At the DFT (LDA) level, L12 zirconium trialuminide in No. 221 shows a formation energy from the elements of -0.50 eV/atom. In the lab, ZrAl3 (D023 tetragonal (tI16), I4/mmm) shows a formation enthalpy of -206.4 kJ/mol (298 K, solution calorimetry in liquid Al).
According to hybrid DFT (HSE06), TiTaZn$_4$ in No. 123 has a formation energy from the elements of -0.11 eV/atom.
At the hybrid DFT (HSE06) level, LuAgSn in No. 186 (remark: doubtful: it includes the strain energy of another functional's geometry) shows a formation energy from the elements of -0.59 eV/atom.
According to DFT (r2SCAN), V$_5$S$_4$ in No. 87 has a formation energy from the elements of -1.06 eV/atom.
At the MACE-MPA-0 (machine-learned potential) level, Pr2Zr2O5S2 in I4/mmm shows a formation energy from the elements of -3.12 eV/atom.
According to DFT-PBEsol, MoZr2Se3Te3 in Cm (remark: not the ground state; doubtful: it includes the strain energy of another functional's geometry) has a formation energy from the elements of -0.74 eV/atom.
At the r2SCAN+D3(BJ) level, Nb2HgCl6 in C2/m shows a formation energy from the elements of -1.31 eV/atom.
According to TM, MgZrRuRh in P4mm has a formation energy from the elements of -0.52 eV/atom.
According to DFT (r2SCAN), In4BAsP2Sb2 in Cm has a formation energy from the elements of -0.15 eV/atom.
According to PET-OMat-S (machine-learned potential), MoRh$_3$Al$_2$ in No. 123 has a formation energy from the elements of -0.75 eV/atom.
At the SevenNet-l3i5 (machine-learned potential) level, Eu$_2$NiPdZn$_2$Al$_4$ in No. 38 shows a formation energy from the elements of -0.53 eV/atom.
According to PET-OMat-S (machine-learned potential), YScCu$_2$ in No. 225 has a formation energy from the elements of -0.24 eV/atom.
At the DFT-PBEsol level, NbWSSe$_3$ in No. 156 (remark: doubtful: it includes the strain energy of another functional's geometry) shows a formation energy from the elements of -0.77 eV/atom.
According to DFT-PBEsol, niobium monosulfide (NbS) in No. 187 has a formation energy from the elements of -1.09 eV/atom.
According to DFT-PBEsol, Ga$_4$AlInAs$_2$Sb$_4$ in No. 5 has a formation energy from the elements of -0.15 eV/atom.
At the PBEsol+SOC level, SrCaPt$_3$Zn in No. 160 (remark: doubtful: it includes the strain energy of another functional's geometry) shows a formation energy from the elements of -0.78 eV/atom.
At the rVV10 level, Ge$_3$S$_2$Se$_2$Te$_2$ in No. 156 shows a formation energy from the elements of -0.09 eV/atom.
According to rVV10, HfZr3F8 in R3m has a formation energy from the elements of -2.94 eV/atom.
At the rev-vdW-DF2 level, RbTlGeCl5Br in Imm2 shows a formation energy from the elements of -1.31 eV/atom.
At the hybrid DFT (HSE06) level, Cu$_2$TlAlSeS$_3$ in No. 1 shows a formation energy from the elements of -0.62 eV/atom.
According to DFT-PBEsol, BAl$_3$P$_3$Sb in No. 38 has a formation energy from the elements of -0.28 eV/atom.
At the PET-OMAD-S (machine-learned potential) level, Au$_5$Pt in No. 123 shows a formation energy from the elements of 0.02 eV/atom.
At the rev-vdW-DF2 level, GePtS2Se2 in Imm2 shows a formation energy from the elements of -0.38 eV/atom.
At the rMS-RPBEl level, AlSiO3 in P-31m shows a formation energy from the elements of -2.44 eV/atom.
At the DFT (r2SCAN) level, IrAsTe in No. 198 (remark: doubtful: two programs disagree under PBEsol) shows a formation energy from the elements of -0.52 eV/atom.
At the hybrid DFT (HSE06) level, cobalt diboride (CoB$_2$) in No. 59 shows a formation energy from the elements of 0.12 eV/atom.
According to TM, Rb$_3$ClI$_2$ in No. 164 has a formation energy from the elements of -1.82 eV/atom.
At the r2SCAN+SOC level, Ti$_2$NbAu in No. 225 shows a formation energy from the elements of -0.28 eV/atom.
According to rev-vdW-DF2, BaAu$_2$PbTe$_4$ in No. 23 has a formation energy from the elements of -0.50 eV/atom.
At the DFT (r2SCAN) level, Ba$_2$MgAl$_2$As$_4$ in No. 12 shows a formation energy from the elements of -1.00 eV/atom.
At the MACE-MPA-0 (machine-learned potential) level, Eu$_{10}$MgCd in No. 139 shows a formation energy from the elements of -0.08 eV/atom.
At the DFT (LDA) level, Sc$_3$Zn$_2$Cd in No. 123 (remark: doubtful: it includes the strain energy of another functional's geometry) shows a formation energy from the elements of -0.36 eV/atom.